First-principles data

Cr3Ir (Pm-3n) (+1.5% biaxial strain in the (001) plane) was studied in r2SCAN+rVV10, where its average DOS within approximately ±0.2 eV of the Fermi level equals 1.458 states/eV per atom, its strain energy per atom equals 8.769 meV/atom and its avg. in-plane stress (+ = tension) equals 7.508 GPa. Within LDA, NiTa3 (No. 223) is found to have an average DOS within approximately ±0.2 eV of the Fermi level of 0.979 states/eV per atom. Within r2SCAN+D3(BJ), IrKS2 (No. 164) is found to have a lowest zone-centre optic mode frequency (negative when imaginary) of 107.5 cm⁻¹, a direction-averaged optical dielectric constant of 7.694 and a static refractive index n(0) averaged over directions of 2.774. F8MgO2V2 (No. 12) (at 1 GPa) was studied in HSE06, where its calculated lowest direct band-gap energy E_dir equals 5.199 eV. CuNi2Zr3 (No. 123) was studied in SevenNet-0 (machine-learned potential), where its volume equals 16.8 Å^3/atom. Within SOGGA, Ag2BaP2 (No. 139) is found to have an enthalpy of formation of -0.49 eV per atom. AsCs2PSi (No. 46) was studied in AM05, where its hole effective mass mh* harmonically averaged over directions equals 0.741 m_e. Experiment gives CaO6Sb2 (P-31m) a volume of 13.27 Å³/atom (294 K, diffraction). Within SevenNet-l3i5 (machine-learned potential), CaO6Sb2 (No. 123) is found to have a volume of 13.6 Å^3/atom. Within GGA-PBEsol, Cu5Ni4Ti (No. 123) is found to have an enthalpy of formation of 0.04 eV per atom. As6MoTaW4 (No. 156) (-1.6% uniaxial strain along [0001]) was studied in r²SCAN, where its volume equals 17.7 Å^3/atom. SrCaLa2Ag2S6 (Pm) was studied in r²SCAN, where its volume equals 24.5 Å^3/atom. Within PET-OMat-S (machine-learned potential), MnNb6Tl (No. 200) is found to have a lowest zone-centre optic mode frequency (negative when imaginary) of 56.17 cm⁻¹.